orthorhombic SnCrO4 in Cmmm, (100)-oriented surface, 9.8 Å film
functional: PBEsol+U
largest spin moment on one atom: 2.554 μB

monoclinic GaIn5Se6 in Cm
functional: PET-OMAD-S+D3(BJ) (machine-learned potential)
volume: 26.6 Å³ per atom

NaCl, (110)-oriented surface, 8.0 Å film
functional: GGA-PBE
electron affinity: 2.06 eV
observed: NaCl (Fm-3m): electron affinity = 0.8 eV (published photoelectric threshold minus luminescence-excitation gap)

orthorhombic VNb2ScB4 in Amm2, (010)-oriented surface, 8.3 Å film
functional: GGA-PBE
mean distance to the nearest neighbour: 2.045 Å
distance between the film's outermost nuclei: 7.042 Å
shortest distance between two atoms: 1.735 Å

monoclinic InSc2N3 in C2/m, (100)-oriented surface, 4.7 Å film
functional: GGA-PBE
remark: doubtful: it includes the strain energy of another functional's geometry
surface energy: 2.24 J/m²

orthorhombic ordered CuCl0.5Br0.5 in Pmc2_1
functional: GGA-PBEsol
bulk modulus: 58 GPa

sinoite (Si2N2O)
functional: GGA-PBE
formation energy: -1.63 eV per atom
observed: formation enthalpy = -888 kJ/mol (powder, 298.15 K, Knudsen-cell mass spectrometry)

orthorhombic ordered Sn0.5Si0.5O2 in Cmmm, neutral point defect V_Sn, under +2% of biaxial strain in the (001) plane ({001} on the underlying tetragonal axes), 24-atom cell
functional: GGA-PBEsol
mean outward shift of the defect site's first shell of neighbours: 0.068 Å
largest shift of a host atom: 0.223 Å

rock-salt RbH in Fm-3m
functional: GGA-PBEsol
formation energy: -0.19 eV per atom
observed: formation enthalpy = -52.3 kJ/mol (powder, tabulated standard enthalpy of formation)

trigonal ordered Si1.5Ge0.5C in P3m1
functional: MACE-MPA-0 (machine-learned potential)
formation energy: 0.39 eV per atom

trigonal NiFeTe2 in P-3m1
functional: r²SCAN
density of states within about 0.2 eV of the Fermi level: 0.841 states/eV per atom
mean Fermi velocity: 3.218 10⁵ m/s

orthorhombic PdBa2O3 in Immm, (100)-oriented surface, 5.8 Å film
functional: GGA-PBE
surface energy: 1.14 J/m²

Au, (111)-oriented film, about 12 Å thick, with Pd for the outermost Au
functional: GGA-PBE
work function: 5.15 eV

hexagonal MoSeTe in P-6m2, point defect As_Se, 1 in 8
functional: rev-vdW-DF2
lattice constant a: 3.428 Å
lattice constant c: 13.27 Å
mean distance from the doped site to its 3 nearest neighbours: 2.559 Å
change in volume per atom: -1.294 %

W2Mo2S5Se3 in Pm
functional: PBE+D3(BJ)
mean distance from W to its 6 nearest neighbours: 2.456 Å

triclinic ordered Sn0.25Si0.25Ge0.5 in P1, neutral point defect Ge_Si (site 1 of 3), 24-atom cell
functional: HSE
calculated widest gap near the Fermi level: 0.711 eV
calculated gap between filled and empty levels: 0.711 eV